Simulation summary

| formula | symmetry | system | theory | remark | formation energy per atom [eV/atom] | experiment |
|---|---|---|---|---|---|---|
| Ga5InP6 | Cm, #8 | - | LAK | doubtful: it includes the strain energy of another functional's geometry | -0.53 | - |
| In4Sb2AsP | P-42m | - | DFT (PBE) | - | -0.14 | - |
| Pb2NI | R-3m, #166 | - | PET-MAD-S 1.6 (machine-learned potential) | - | 0.03 | - |
| Al2Ni6Nd3 | Im-3m, #229 | - | DFT (PBE) | - | -0.45 | - |
| CrVLa2O6 | P21/c, #14 | - | PBE+U | - | -3.24 | - |
| SnWS4 | P-6m2, #187 | - | LAK | doubtful: it includes the strain energy of another functional's geometry | -0.41 | - |
| ZnCd2SeTe2 | P3m1, #156 | - | DFT (PBEsol) | - | -0.43 | - |
| Li2CuP | Fm-3m | - | vdW-DF-cx | - | -0.28 | - |
| Ni3Pt5 | Cmm2, #35 | - | DFT (PBE) | - | -0.05 | - |
| HgMg4S5 | R3m | - | r2SCAN+rVV10 | doubtful: it includes the strain energy of another functional's geometry | -1.39 | - |
| GaIn3Sb4 | Pmm2, #25 | - | RPBE | - | -0.17 | - |
| MoTiSe2S2 | P-6m2, #187 | - | PBE+D3(BJ) | - | -0.95 | - |
| In7BAs8 | Pmm2, #25 | - | DFT (PBEsol) | - | -0.06 | - |
| zinc oxide | - | - | BLYP | - | -1.51 | formation enthalpy -350.5 kJ/mol (wurtzite, 298.15 K) |
| Ta2Li16As8O | R-3, #148 | - | DFT (PBEsol) | - | -0.76 | - |
| ScVSe2Te2 | P-6m2 | - | PBE+D3(BJ) | - | -0.69 | - |
| ReWS4 | - | two-dimensional (2D) nanosheet | DFT (PBEsol) | doubtful: it includes the strain energy of another functional's geometry | -0.62 | - |
| Si2Ni | Fm-3m, #225 | - | r2SCAN meta-GGA | - | -0.34 | formation enthalpy -87.7 kJ/mol (thermochemical value of Oelsen and Samson-Himmelstjerna) |
| Al4Sb3As | Amm2, #38 | - | PET-OMAD-S (machine-learned potential) | - | -0.17 | - |
| ZrSi4C5 | I-4 | - | DFT (PBEsol) | - | -0.11 | - |
| Mn2CoPtNi12 | I4/mmm | - | PET-OMat-S (machine-learned potential) | - | -0.07 | - |
| Tl2MnCoBr6 | P-3m1 | - | DFT (PBE) | - | -0.74 | - |
| tetragonal tin monoxide | - | - | DFT-LDA | - | -1.51 | formation enthalpy -286 kJ/mol (tetragonal) |
| Pb3Si2C | I-4m2, #119 | - | SevenNet-l3i5 (machine-learned potential) | - | 0.93 | - |
| cubic germanium monosulfide | Fm-3m, #225 | - | DFT-LDA | - | -0.37 | GeS (Pnma): formation enthalpy -69 kJ/mol (298 K) |
| Li4Au2SiSn | R3m, #160 | - | revPBE | - | -0.47 | - |
| NiRuSi4 | P4/mmm, #123 | - | r2SCAN meta-GGA | - | -0.35 | - |
| BiNbLi2O6 | R3, #146 | ordered R3 structure with 54% unlike-atom pairs | DFT (PBEsol) | - | -1.88 | - |
| TaInSrBaO6 | F-43m, #216 | - | SevenNet-l3i5 (machine-learned potential) | - | -2.66 | - |
| NaTiNBr | R3m | - | DFT (PBEsol) | - | -1.11 | - |
| InSb3Te6 | - | two-dimensional (2D) nanosheet | DFT (PBEsol) | doubtful: it includes the strain energy of another functional's geometry | -0.10 | - |
| Pb2SnGeS6 | Amm2 | - | MACE-MPA-0 (machine-learned potential) | doubtful: it relaxed to a cell whose proportions differ from the given one's by over 8% | -0.37 | - |